DFT results

According to DFT (PBEsol), trigonal Al4AsBi5Ga2 [P3m1] (-1% biaxial strain in the (11-20) plane) has a lattice parameter along the a axis of 4.389 angstrom, a unit-cell parameter c of 21.34 angstrom, a theoretical density of 6.323 g/cm³, a mean nearest-neighbour distance of 2.656 angstrom, a shortest As–neighbor distance in the first coordination shell of 2.465 angstrom and a distance from As to its farthest first-shell neighbor of 2.624 angstrom.

According to PET-OMat-S (machine-learned potential), LaAu4Al3 [P4/mmm] has a V/N of 20 Å3/atom.

At the r2SCAN meta-GGA level, Cs2InBiI6 [Fm-3m] shows a theoretical density of 4.511 g/cm³, a mean nearest-neighbour distance of 3.368 angstrom, a lattice parameter along the a axis of 12.58 angstrom and an average Bi-site bond length (6 nearest neighbors) of 3.084 angstrom.

At the HSE06+BSE level, tetragonal GeO8Zr3 [I-42m] (+3.6% shear strain between [001] and [110]) shows a binding energy E_bind of the lowest momentum-direct exciton of 0.565 eV, an optical gap (lowest bright exciton) of 5.542 eV and a refractive index at 589 nm including excitonic effects of 2.230.

At the HSE06 hybrid DFT level, rhombohedral barium bismuth oxide (+2.4% shear strain between [0001] and [11-20]) (remark: doubtful: the cells may differ in a second way, such as a distortion that only some of them made, so their differences needn't come from the stated change) shows a theoretical lowest direct bandgap of 2.013 eV and a ΔE vs. the undeformed cell of 0.592 meV per atom.

At the PET-OMAD-S (machine-learned potential) level, tetragonal titanium tantalum germanide TiTa2Ge2 [P4/mbm] shows a lowest Γ-point phonon frequency excluding acoustic modes (imaginary reported as negative) of 81.89 cm⁻¹.

According to DD-r²SCANH, InGaAl5As7 [R3m] (on the lattice of InGaAl5P7) has a theoretical lowest direct bandgap of 2.168 eV.

At the PET-OMAD-S (machine-learned potential) level, hexagonal zirconium aluminum silicide Zr6AlSi [P-6m2] shows a formation energy per atom of -0.4 eV/atom.

According to AM05, Fe3Si2 [R-3m] has a magnetization M of 0.9 μB per atom.

At the MACE-MPA-0 (machine-learned potential) level, monoclinic LuMg2O6Sb [C2/m] shows an isotropic shear modulus μ (Hill approximation) of 68.62 GPa, an E_Hill of 179.9 GPa, a νH of 0.311, a polycrystalline longitudinal elastic wave velocity vl of 6.395 km s⁻¹, a polycrystalline transverse sound velocity of 3.352 km s⁻¹ and an elastic-constant Debye temperature TD of 487.5 K.

According to DFT (PBEsol), rhombohedral Al7As2Sb5 [R3m] (+2% biaxial strain in the (0001) plane) has a V/N of 28 Å3/atom.

At the HSE06 hybrid DFT level, cubic cesium sodium iridium oxide Cs2NaIrO6 [Fm-3m] shows a theoretical lowest direct bandgap of 1.465 eV.

At the PET-MAD-S 1.6 (machine-learned potential) level, SnAl2GeP4 [Amm2] (Amm2 order with 100% unlike pairs) shows a formation energy per atom of -0.2 eV/atom.

According to r2SCAN meta-GGA, monoclinic hafnium zirconium vanadium nitride HfZr2VN4 [Cm] (+1.5% uniaxial strain along [100], other dimensions held) has a magnetization M of 0.0 μB per atom.

At the SCAN+rVV10 level, trigonal zinc hafnium nitride ZnHfN2 [P3m1] shows a formation energy per atom of -1.3 eV/atom.

According to DFT-LDA, cubic intermetallic VFeCoGa [F-43m] (+1.6% uniaxial strain along [001]) has a V/N of 11 Å3/atom.

According to PET-MAD-S 1.6 (machine-learned potential), monoclinic strontium zinc telluride SrZn5Te6 [C2/m] has a V/N of 27 Å3/atom.

At the MACE-MPA-0 (machine-learned potential) level, cubic intermetallic DyCu2Pb [Fm-3m] shows a bulk modulus K of 69 GPa.

According to HSE06 hybrid DFT, orthorhombic NO3Sr2Ta [Immm] (+3% biaxial strain in the (001) plane, other dimensions held) has a theoretical lowest direct bandgap of 1.825 eV and an average in-plane stress (tensile positive) of 9.407 GPa.

According to GW (G0W0@PBEsol), an atomically thin sheet of Bi2Ge2Se5 (+0.5% biaxial strain in its plane) has a theoretical lowest direct bandgap of 0.999 eV.

At the r2SCAN meta-GGA level, tetragonal intermetallic Ta4OsFe3 [P4/mmm] shows a polycrystalline transverse sound velocity of 2.429 km s⁻¹ and an elastic-constant Debye temperature TD of 329.7 K.

At the HSE06 hybrid DFT level, LaYbSe2S [Cmc21] (+0.75% uniaxial strain along [010]) shows a distance from Se to its farthest first-shell neighbor of 2.954 angstrom and a mean strain normal to the load axis of -0.238 %.

According to MACE-MPA-0 (machine-learned potential), rhombohedral BGa4N4Sb [R3m] has a V/N of 13 Å3/atom.

According to vdW-DF-cx, hexagonal platinum germanide Pt3Ge [P63/mmc] (on the lattice of Ni3Ge) has a density of states within about 0.2 eV of the Fermi energy of 0.440 states/eV per atom.

According to r2SCAN meta-GGA, CuGe2As3 [Cc] (at 2 GPa) has a lattice parameter along the a axis of 6.787 angstrom, a lattice parameter b of 11.79 angstrom, a unit-cell parameter c of 6.803 angstrom, a theoretical density of 5.603 g/cm³, a mean nearest-neighbour distance of 2.352 angstrom and a shortest Cu–neighbor distance in the first coordination shell of 2.320 angstrom.

At the PET-MAD-S 1.6 (machine-learned potential) level, trigonal cesium lithium mercury fluoride CsLiHgF6 [P-31m] shows an isotropic shear modulus μ (Hill approximation) of 5.82 GPa, an E_Hill of 15.65 GPa, a highest Γ-point phonon frequency of the simulation cell of 454.2 cm⁻¹, an energy relative to the P312 ordering of 159.6 meV per atom, a νH of 0.345 and a polycrystalline longitudinal elastic wave velocity vl of 2.304 km s⁻¹.

According to r²SCAN+D3(BJ)-ATM, rhombohedral intermetallic TiNb2Ru4Al [R-3m] (+1% biaxial strain in the (0001) plane) has a V/N of 15 Å3/atom.

At the HISS level, CsTlIn2ICl3 [P1] (P1 order with 45% unlike pairs) shows a CBM effective mass of 0.89 m₀.

In the lab, AgAlSe2 (I-42d) shows a volume of 23.83 Å³/atom (diffraction). At the AM05 level, tetragonal silver aluminium diselenide [P42/m] shows a V/N of 29 Å3/atom.

Measurements on unstrained BaFeO3 (cubic perovskite, Pm-3m) find a saturation moment per atom of 0.7 μB (powder, in a saturating field, magnetisation). At the TM level, cubic BaFeO3 [Pm-3m] (+1.2% uniaxial strain along [001]) shows a magnetization M of 0.7 μB per atom.

Measurements on KNbO3 (P4mm) at ambient pressure find a volume of 12.98 Å³/atom (diffraction). According to LAK, KNbO3 [Pm-3m] (at 12 GPa) has a V/N of 13 Å3/atom.

According to rVV10, monoclinic C5H5FBrN [P21/m] (at 6 GPa) has a hole eff. mass (directional harmonic avg.) of 1.930 m₀.